C2H14F4N2O2V (P-1): theory against experiment

Volume: calculated: r2SCAN+U+rVV10 7.74 Å³/atom | lab: 8.27 Å³/atom (125 K, diffraction)